| formula | space group | case | lab value | functional | result |
|---|---|---|---|---|---|
| AlGa2GdO6 | R3, No. 146 | - | - | DFT-PBEsol | cell parameter a 5.142 Å; unit-cell edge length c 13.55 Å; mass density 6.739 g/cm³; avg. NN distance rNN 1.946 Å; shortest bond length from Gd to its first coordination sphere 2.201 Å; distance from gadolinium to the furthest atom in its first coordination sphere 2.475 Å |
| Ir2CoNi5Si8 | Pm | +2% uniaxial strain along [010] | - | DFT-PBE | cell parameter a 5.219 Å; cell length b 3.405 Å; unit-cell edge length c 11.60 Å; mass density 7.747 g/cm³; avg. NN distance rNN 2.309 Å; shortest bond length from Co to its first coordination sphere 2.269 Å |
| alpha-quartz GeO2 | - | - | a = 4.972, c = 5.684 Å (trigonal, C8 type), density = 4.228 g/cm³ (hexagonal, α-quartz type) | DFT-PBE | cell parameter a 5.086 Å; unit-cell edge length c 5.787 Å; mass density 4.021 g/cm³; avg. NN distance rNN 1.780 Å; closest interatomic contact involving germanium 1.780 Å |
| CoMnP | Pnma, No. 62 | - | a = 5.96, b = 3.49, c = 6.717 Å (diffraction, on the paper's own axes) | DFT-PBE | cell parameter a 5.883 Å; cell length b 3.448 Å; unit-cell edge length c 6.668 Å |
| CoCu | P-6m2, No. 187 | - | - | DFT-PBEsol | cell parameter a 2.457 Å; unit-cell edge length c 4.169 Å; mass density 9.330 g/cm³; avg. NN distance rNN 2.457 Å |
| Co2MnMoO8 | C2/m, No. 12 | - | - | PBE+U | cell parameter a 10.09 Å; cell length b 8.946 Å; unit-cell edge length c 6.974 Å; β angle of the conventional unit cell 110.0 ° |
| Co3GeSi2Ti3 | P-62m, No. 189 | - | - | DFT-PBE | cell parameter a 6.050 Å; unit-cell edge length c 3.775 Å; mass density 6.233 g/cm³; avg. NN distance rNN 2.421 Å |
| CsF7K2Mn | P4/mbm, No. 127 | - | - | PBE+U | cell parameter a 8.180 Å; unit-cell edge length c 5.845 Å |
| C4Mo3Ti | C2/m, No. 12 | (001) biaxial strain, ε = -0.5% | - | DFT-PBEsol | cell parameter a 10.13 Å; cell length b 3.019 Å; unit-cell edge length c 5.301 Å; mass density 7.995 g/cm³; avg. NN distance rNN 2.134 Å; shortest bond length from Mo to its first coordination sphere 2.125 Å |
| CoNb2O7Rb | P2/c, No. 13 | - | - | PBE+U | cell parameter a 9.520 Å; cell length b 4.822 Å; unit-cell edge length c 7.115 Å; β angle of the conventional unit cell 101.4 ° |
| Cd2S3Se2Zn3 | R3m, No. 160 | (0001) biaxial strain, ε = -1.6% | - | DFT (LDA) | cell parameter a 3.887 Å; unit-cell edge length c 49.42 Å; mass density 5.202 g/cm³; avg. NN distance rNN 2.383 Å; shortest bond length from Zn to its first coordination sphere 2.277 Å; distance from zinc to the furthest atom in its first coordination sphere 2.412 Å |
| 2H delafossite AgAlO2 | - | (0001) biaxial strain, ε = +1.5% | unstrained AgAlO2 (P63/mmc): a = 2.896, c = 12.219 Å (structure determination) | DFT-PBEsol | cell parameter a 2.925 Å; unit-cell edge length c 12.13 Å; mass density 6.166 g/cm³; avg. NN distance rNN 1.973 Å; shortest bond length from Ag to its first coordination sphere 2.086 Å; distance from silver to the furthest atom in its first coordination sphere 2.086 Å |
| InN2Sc | Cm, No. 8 | uniaxially strained by -2.25% along [010] | - | DFT-PBE | cell parameter a 16.89 Å; cell length b 3.204 Å; unit-cell edge length c 5.700 Å; mass density 6.418 g/cm³; avg. NN distance rNN 2.262 Å; shortest bond length from In to its first coordination sphere 2.305 Å |
| Ga6Al2TeSe7 | P3m1 | at 8 GPa | - | r2SCAN+D3(BJ) | cell parameter a 3.652 Å; unit-cell edge length c 30.01 Å; mass density 5.523 g/cm³; avg. NN distance rNN 2.397 Å; shortest bond length from Se to its first coordination sphere 2.386 Å; distance from selenium to the furthest atom in its first coordination sphere 2.414 Å |
| Co3Ta | R-3m, No. 166 | at p = 5 GPa | Co3Ta (α, Cu3Au type, Pm-3m) at ambient pressure: density = 12.25 g/cm³ (X-ray density, metastable phase, X-ray diffraction); Co3Ta (R-3m) at ambient pressure: a = 5.186, c = 18.87 Å (diffraction) | DFT-PBEsol | cell parameter a 5.059 Å; unit-cell edge length c 18.40 Å; mass density 13.11 g/cm³; avg. NN distance rNN 2.444 Å; shortest bond length from Co to its first coordination sphere 2.387 Å; distance from cobalt to the furthest atom in its first coordination sphere 2.672 Å |
| BaNiS2 | P4/nmm, No. 129 | uniaxially strained by -1% along [110] | unstrained BaNiS2 (P4/nmm): a = 4.44, c = 8.912 Å (300 K, synchrotron powder XRD); unstrained BaNiS2 (tetragonal, P4/nmm): density = 4.94 g/cm³ (single crystal, directly measured density) | DFT-PBEsol | cell parameter a 4.322 Å; unit-cell edge length c 8.774 Å; mass density 5.271 g/cm³; avg. NN distance rNN 2.471 Å; shortest bond length from Ba to its first coordination sphere 3.064 Å; distance from barium to the furthest atom in its first coordination sphere 3.594 Å |
| CaMg2Sb2 | P-3m1, No. 164 | uniaxially strained by +1.2% along [1-100] | unstrained CaMg2Sb2 (Al2CaSi2 type, P-3m1): a = 4.66, c = 7.58 Å (X-ray diffraction), density = 3.95 g/cm³ (direct density measurement) | DFT-PBE | cell parameter a 4.727 Å; unit-cell edge length c 7.563 Å; mass density 3.799 g/cm³; avg. NN distance rNN 2.955 Å; shortest bond length from Sb to its first coordination sphere 2.874 Å; distance from antimony to the furthest atom in its first coordination sphere 3.302 Å |
| C2SiZr | P6_3mc, No. 186 | - | - | DFT-r2SCAN | cell parameter a 3.307 Å; unit-cell edge length c 11.25 Å; mass density 4.466 g/cm³; avg. NN distance rNN 1.974 Å |
| AlAsInP | P3m1, No. 156 | - | - | DFT-PBEsol | cell parameter a 4.063 Å; unit-cell edge length c 6.720 Å; mass density 4.281 g/cm³; avg. NN distance rNN 2.472 Å |
| S4Tl2ZnZr | C2/m, No. 12 | (001) biaxial strain, ε = +2% | - | DFT-PBE | cell parameter a 15.33 Å; cell length b 3.788 Å; unit-cell edge length c 6.713 Å; mass density 5.942 g/cm³; avg. NN distance rNN 2.665 Å; shortest bond length from Tl to its first coordination sphere 3.000 Å |
| AlC2Ta3 MAX phase | - | uniaxially strained by -1% along [0001] | unstrained AlC2Ta3 (P63/mmc): a = 3.09, c = 19.135 Å (293 K, diffraction), density = 12.2 g/cm³ (theoretical density from lattice parameters) | DFT-r2SCAN | cell parameter a 3.098 Å; unit-cell edge length c 19.01 Å; mass density 12.48 g/cm³; avg. NN distance rNN 2.298 Å; shortest bond length from Al to its first coordination sphere 2.828 Å; distance from aluminum to the furthest atom in its first coordination sphere 3.098 Å |
| BiO2Rb | C2/c, No. 15 | - | a = 8.062, b = 8.389, c = 5.981 Å (single crystal, single-crystal diffraction, on the paper's own axes) | DFT-PBE | cell parameter a 8.208 Å; cell length b 8.871 Å; unit-cell edge length c 6.094 Å; mass density 5.914 g/cm³; avg. NN distance rNN 2.297 Å; β angle of the conventional unit cell 124.3 ° |
| Br2Cu | C2/m, No. 12 | (001) biaxial strain, ε = -1.6% | Br2Cu (C2/m): a = 7.21, b = 3.47, c = 7.05 Å (on the paper's own axes); unstrained Br2Cu (C2/m): density = 4.71 g/cm³ (293 K) | r2SCAN+D3(BJ) | cell parameter a 7.063 Å; cell length b 3.404 Å; unit-cell edge length c 6.865 Å; mass density 5.128 g/cm³; avg. NN distance rNN 2.401 Å; shortest bond length from Br to its first coordination sphere 2.401 Å |
| AlGaP2 | P3m1, No. 156 | at p = 6 GPa | - | DFT-PBE | cell parameter a 3.798 Å; unit-cell edge length c 6.257 Å; mass density 3.371 g/cm³; avg. NN distance rNN 2.330 Å; average distance from the Al site to its 4 nearest neighbors 2.331 Å |